Benchmark for Mg3TiNi2 (Fd-3m)

### Lattice constant a
| source | value | notes |
|---|---|---|
| DFT-PBE | 11.61 Å | calculated |
| experiment | 11.618 Å | X-ray powder diffraction |